We ran r2SCAN meta-GGA on Pt₃Au₂(0001) surface in #166 and found that its electron work function is 5.33 eV. When double perovskite Ba₂DyReO₆ is calculated with r2SCAN meta-GGA, the formation energy from the elements is -2.94 eV/atom. We ran Boltzmann equation in the hybrid HSE06 on calcium scandate in #62 and found that its relative coherence contribution to the lattice thermal conductivity at 300 K (BTE, HSE06) is 10.29 %, its ratio of maximum to minimum directional lattice thermal conductivity at 300 K from the Boltzmann transport equation with HSE06 is 2.39, its min. principal κL (300 K, BTE, HSE06) is 4.64 W m⁻¹ K⁻¹, its mean relative phonon linewidth at 300 K (BTE, HSE06) is 1.92 % and its κl,avg (HSE06, T = 300 K) is 6.8 W m⁻¹ K⁻¹. We ran r2SCAN meta-GGA on cubic cadmium telluride (temperature: 300) and found that its lattice thermal conductivity along the most conductive direction at 300 K (BTE, r2SCAN) is 6.18 W m⁻¹ K⁻¹, its isotopically pure average lattice thermal conductivity at 300 K (r2SCAN, BTE) is 6.31 W m⁻¹ K⁻¹, its τ_4ph⁻¹/τ_tot⁻¹ for heat-carrying modes (r2SCAN-BTE, T = 300 K) is 29.3 %, its phonon mean-free-path at a normalised accumulated thermal conductivity of 0.5 at 300 K (Peierls–Boltzmann equation, r²SCAN) is 186.6 nm, its r2SCAN phonon thermal conductivity in the a direction at 300 K from Boltzmann transport theory is 6.18 W m⁻¹ K⁻¹ and its b-axis lattice thermal conductivity at 300 K from the Boltzmann transport equation with r2SCAN is 6.18 W m⁻¹ K⁻¹. Experimentally, it has a thermal conductivity of 0.06 W/(cm K), or 6 W/(m K) (298 K, approximate value). When BaAu2O4 in I41/a (temperature: 300, mass of: Ba, mass: 40.1) is calculated with Boltzmann equation in r2SCAN+U, with Ba's mass set to 40.1, the average lattice thermal conductivity at 300 K (BTE, r2SCAN+U) with the atomic mass of one element changed is 11.96 W m⁻¹ K⁻¹, the maximum directional κ_lat at T = 300 K from the phonon BTE with r²SCAN+U force constants and an artificial mass for one element is 14.42 W m⁻¹ K⁻¹, the lowest directional κL at 300 K (r2SCAN+U, phonon BTE, one element's mass altered) is 10.74 W m⁻¹ K⁻¹, the r²SCAN+U Boltzmann-transport phonon thermal conductivity anisotropy factor (maximum/minimum) at 300 K with one element's atomic mass altered is 1.34, the mean lattice thermal conductivity κl at 300 K with all elements monoisotopic and one assigned a different mass (Boltzmann transport, r2SCAN with a Hubbard U) is 11.98 W m⁻¹ K⁻¹ and the mean relative phonon linewidth at 300 K (BTE, r2SCAN+U, one element's mass changed) is 1.44 %. We ran r2SCAN+rVV10 on Nb₂O₂(Se₂O₅)(SeO₃)₂ in #1 and found that its shear modulus G is 27 GPa and its Young's modulus is 67 GPa. When Dy₅Co₂Au in #140 is calculated with r2SCAN meta-GGA, the volume is 23.0 Å3/atom. When Na₂ZnS₂ in #72 is calculated with HSE06 hybrid DFT, the magnetic moment per atom is 0.00 μ_B/atom. We ran Eliashberg theory (on r2SCAN's linear response, with PBEsol's spin-orbit correction) on TaRuP in #62 and found that its r2SCAN electronic specific heat coefficient γ, including any spin-orbit correction is 1.79 mJ/(mol K²), its anisotropic Eliashberg Tc (r2SCAN, with any spin-orbit correction) is 0.0 K, its electron-phonon coupling strength from r²SCAN with any correction for spin-orbit interaction is 0.25, its superconducting critical temperature Tc (isotropic Migdal–Eliashberg, r2SCAN, with any spin–orbit coupling correction) is 0.0 K, its λ⟨ω²⟩ is 148 meV² and its logarithmic average phonon frequency ω_log in r2SCAN, including any spin-orbit correction is 18.7 meV. We ran phonons alone in r2SCAN, at 300 K on Tm₂Al₃ in #43 and found that its electron mean free path λ at 300 K (r2SCAN, with any SOC correction) is 3.7 nm and its resistivity due to phonon scattering at 300 K, calculated with the r2SCAN functional and any correction for spin-orbit interaction is 58.47 μΩ·cm. When ZrAuGa(10-12) surface in #187 is calculated with r2SCAN meta-GGA, the surface energy is 1.59 J/m^2. When D019 Fe₃Sn in #194 is calculated with r2SCAN meta-GGA, the largest atomic magnetic moment is 2.78 μ_B, the magnetization is 1.64 T, the abs((N_↑ − N_↓)/(N_↑ + N_↓)) at EF is 32 % and the energy of the lowest non-ferromagnetic order relative to the ferromagnetic state is 49 meV per magnetic atom. Measurements on Fe3Sn (P63/mmc) find an ordered moment of 2.27 μB (D0_19, for Fe, 77 K) and a saturation magnetisation of 1.48 T (300 K). We ran r2SCAN meta-GGA on TiCr₂ in #227 and found that its crystallographic density Dx is 6.36 g cm⁻³, its formation energy with respect to competing phases is 81 meV atom⁻¹ and its density of states at the Fermi level is 0.48 per eV per atom. When SrGa₂B₂O₇ in #63 (gap: G0W0, wavelength: 193, period: 100, width: 30, height: 150) is calculated with r2SCAN with the gap of G₀W₀@r2SCAN, with independent particles, the index of refraction of the film at 193 nm is 1.82 and the optical constant k of the film at 193 nm is 0.00. We ran HSE06, on the structure from r2SCANh, of the electrons alone, at long wavelengths on La3SbO3 in C2/m and found that its index of refraction calculated with HSE06 is 2.717 and its Δn (HSE06) is 0.553. We ran DFT (PBEsol) on LiCa₃Ga₃(001) surface in #12 and found that its surface energy is 0.74 J/m^2. When CaRu₂As₂ in #139 is calculated with r2SCAN meta-GGA, the product λ⟨ω²⟩ of EPC constant and mean square phonon frequency in r2SCAN, with any SOC correction is 96 meV² and the Allen–Dynes logarithmic average frequency is 15.1 meV. We ran r2SCAN meta-GGA on monocalcium aluminate(100) surface in #227 (different surface termination) and found that its surface energy is 0.80 J/m^2. We ran r2SCAN meta-GGA on ZrNb₂C₃ in #164 and found that its magnetic moment per atom is 0.00 μ_B/atom. We ran r2SCAN, for the best-conducting or the mean polarisation on ScSn3 in Pm-3m and found that its lowest plasmon resonance energy (max-conductivity or avg. polarization) is 13.93 eV. When YSb5O14 in Pnma is calculated with r2SCAN meta-GGA, the crystallographic density Dx is 5.18 g cm⁻³, the formation energy with respect to competing phases is 247 meV atom⁻¹ and the atomization energy per atom is 4.37 eV/atom. When MgTi₅N₆ in #12 is calculated with r2SCAN meta-GGA, the formation energy from the elements is -1.83 eV/atom. We ran PBE0 on SrZn₂O₃ in #36 and found that its ion-clamped dielectric constant is 3.44, its min. optical phonon freq. (Γ point) is 86 1/cm and its highest Γ-point phonon frequency including LO–TO splitting is 582 1/cm. We ran r2SCAN meta-GGA on Y4MnGa12 in Im-3m and found that its formation energy from the elements is -0.57 eV/atom. When spinel CdIn2O4 in Fd-3m is calculated with r2SCAN, from the elastic constants, the longitudinal sound velocity vl (polycrystalline average) is 5.52 km/s, the polycrystalline transverse sound velocity is 2.62 km/s and the Debye temperature θD calculated from elastic constants is 363 K. We ran DD-RSH-CAM with spin-orbit coupling on Cu₂CdSiSe₄ in #111 and found that its offset of the lowest direct gap above the band gap calculated with DD-RSH-CAM is 0.22 eV. When Ga₄TeSe₃ in #186 is calculated with r2SCAN, of the electrons alone, at long wavelengths, the linear birefringence is 0.347 and the RI is 2.721. When Na₂Mn₃O₇ in #2 is calculated with r2SCAN meta-GGA, the volume is 11.2 Å3/atom. When it is measured, the volume is 11.43 Å³/atom (diffraction). When GaAlN₂(120) surface in #33 is calculated with r2SCAN meta-GGA, the surface energy is 2.13 J/m^2. We ran r2SCAN meta-GGA on SmInS₃ in #26 and found that its lattice thermal conductivity along the most conductive direction at 300 K (BTE, r2SCAN) is 4.00 W m⁻¹ K⁻¹. We ran r2SCAN meta-GGA on Nb₃AlC₂ in #194 and found that its shear modulus G is 148 GPa and its Young's modulus is 361 GPa. We ran G₀W₀@r2SCAN on Re2N in P-31m (start: r²SCAN) and found that its hot-electron lifetime at 2 eV (G0W0) is 6.5 fs, its single-shot GW inelastic MFP of excited electrons at 2 eV is 2.3 nm, its τh at 2 eV (G₀W₀) is 7.9 fs, its hole λ_inel (2 eV, G₀W₀) is 2.16 nm and its single-shot GW inelastic MFP of excited electrons at 5 eV is 0.8 nm.